DFT results

Task: estimate the r2SCAN+rVV10 result for Sr3AgBi3 (space group C2/m).
Answer: heat of formation -0.82 eV per atom

Q: What does DFT-r2SCAN give for Rh₂S₆Ta₉ (space group P6̄2m)?
A: The heat of formation is -0.83 eV per atom.

Q: What does DFT-r2SCAN give for rhombohedral BaCeO₃?
A: The heat of formation is -3.42 eV per atom.
Measurements on BaCeO3 (perovskite, Pnma) find a formation enthalpy of -1688.6 kJ/mol (powder, 298 K, solution calorimetry).

Task: estimate the r2SCAN+U result for CoO₆P₂ (space group C2/c).
Answer: heat of formation -2.23 eV per atom

Task: estimate the DFT-r2SCAN result for Si₄Y₃ (space group Cmcm).
Answer: heat of formation -0.76 eV per atom

Q: What does r2SCAN+rVV10 give for InK₃Se₃ (space group C2/m)?
A: The heat of formation is -1.24 eV per atom.

Q: What does DFT-r2SCAN give for AuNSc₂Y (space group P4/mmm)?
A: The heat of formation is -1.23 eV per atom.

Task: estimate the DFT-r2SCAN result for CuPdYZn (space group R3m).
Answer: heat of formation -0.51 eV per atom

Q: What does DFT-r2SCAN give for ErPbPd (space group P6̄2m)?
A: The heat of formation is -0.81 eV per atom.

Task: estimate the DFT-r2SCAN result for Ba₃Ge₂In₂ (space group C2/m).
Answer: heat of formation -0.61 eV per atom

Q: What does DFT-r2SCAN give for Sr2Ca3Mg (space group Cmmm)?
A: The heat of formation is 0.02 eV per atom.

Q: What does DFT-r2SCAN give for Ca₂MnPt₄Si₃ (space group P4̄m2)?
A: The heat of formation is -0.98 eV per atom.

Task: estimate the DFT-r2SCAN result for Ag₈F₆Se (space group R3̄).
Answer: heat of formation -0.96 eV per atom

Q: What does DFT-r2SCAN give for Cr₃NbS₈ (space group R3̄m)?
A: The heat of formation is -0.86 eV per atom.

Q: What does DFT-r2SCAN give for CdLi₂Se₄U (space group P2/m)?
A: The heat of formation is -1.30 eV per atom.

Q: What does DFT-r2SCAN give for Ca2HgO2Cl2 (space group C2/m)?
A: The heat of formation is -2.31 eV per atom.

Task: estimate the DFT-r2SCAN result for Mg4CuAu (space group I422).
Answer: heat of formation -0.29 eV per atom

Q: What does r2SCAN+U+rVV10 give for I₆In₂MnPb (space group R3)?
A: The heat of formation is -0.61 eV per atom.

Q: What does DFT-r2SCAN give for CsF₇Sb₂ (space group C2/c)?
A: The heat of formation is -2.66 eV per atom.

Task: estimate the r2SCAN+rVV10 result for Er₃PaRb₃S₈ (space group R3̄m).
Answer: heat of formation -2.12 eV per atom

Q: What does DFT-r2SCAN give for Ga₂In₂La₃ (space group C2/m)?
A: The heat of formation is -0.68 eV per atom.

Q: What does r2SCAN+U give for LiAgUCl6 (space group P-31c)?
A: The heat of formation is -1.76 eV per atom.

Q: What does r2SCAN+rVV10 give for Cl₇O₃Re₂ (space group P2₁/c)?
A: The heat of formation is -1.13 eV per atom.

Task: estimate the DFT-r2SCAN result for AgYb (space group Pnma).
Answer: heat of formation -0.34 eV per atom

Q: What does r2SCAN+U give for CoGd₂MgO₆ (space group R3̄)?
A: The heat of formation is -2.82 eV per atom.

Q: What does DFT-r2SCAN give for CrB-type AlHf?
A: The heat of formation is -0.45 eV per atom.
Experimentally, AlHf (Cmcm) has a formation enthalpy of -79.79 kJ/mol (direct synthesis calorimetry).

Q: What does r2SCAN+U give for CrCu₂F₉Tl₃ (space group C2/m)?
A: The heat of formation is -2.16 eV per atom.

Task: estimate the r2SCAN+U result for CuF₆Sn (space group C2/c).
Answer: heat of formation -2.40 eV per atom

Task: estimate the DFT-r2SCAN result for AuGaSn (space group Cmc2₁).
Answer: heat of formation -0.09 eV per atom

Q: What does DFT-r2SCAN give for F₆HgPa (space group Fm3̄m)?
A: The heat of formation is -3.19 eV per atom.

Task: estimate the DFT-r2SCAN result for Cu₈Ga₃Mg (space group P3m1).
Answer: heat of formation -0.02 eV per atom

Q: What does DFT-r2SCAN give for Cu₃Mn₂Pd₄ (space group C2/m)?
A: The heat of formation is -0.30 eV per atom.